DFT-r2SCAN predicts that rhombohedral Sc2PbSb (R-3m) has an atomic volume of 26.0 A^3/atom.
mBJ predicts that rhombohedral La3Au3SbAs2H3 (R3) has an effective mass of electrons of 0.96 mₑ.
DFT-PBEsol gives orthorhombic TiMo3B4 (Pmm2) a Debye temperature from elastic wave velocities of 800.6 K.
DFT-HSE06 gives tetragonal Sr2AuSb (P4/mmm) (remark: doubtful: it includes the strain energy of another functional's geometry) a formation enthalpy of -0.88 eV/atom.
DFT-r2SCAN predicts that SrTiO3 (R-3c) has an atomic volume of 11.9 A^3/atom. Experimentally, SrTiO3 (Pm-3m) has a volume of 11.91 Å³/atom (diffraction).
MS2 predicts that tetragonal CdZn3O4 (P-4m2) has an atomic volume of 12.9 A^3/atom.
DFT-r2SCAN predicts that orthorhombic InAl3Sb4 (Pmm2) (under uniaxial strain of -0.8% in the [100] direction) has a computed Eg (direct) of 1.382 eV.
DFT-r2SCAN gives CaMgNb2B8 (Immm) (remark: without LO-TO splitting) a highest optical phonon frequency at Γ of 875 cm^-1.